Simulation summary

When MnSbSe2I [C2/m] is calculated with DFT (r2SCAN), the cell length a is 13.47 Å, the b-axis length is 4.044 Å, the c lattice constant is 10.26 Å and the angle between the a and c axes of the conventional cell is 91.73 °. Measurements on it find a = 13.319, b = 4.036, c = 10.105 Å (153 K, X-ray diffraction, on the paper's own axes).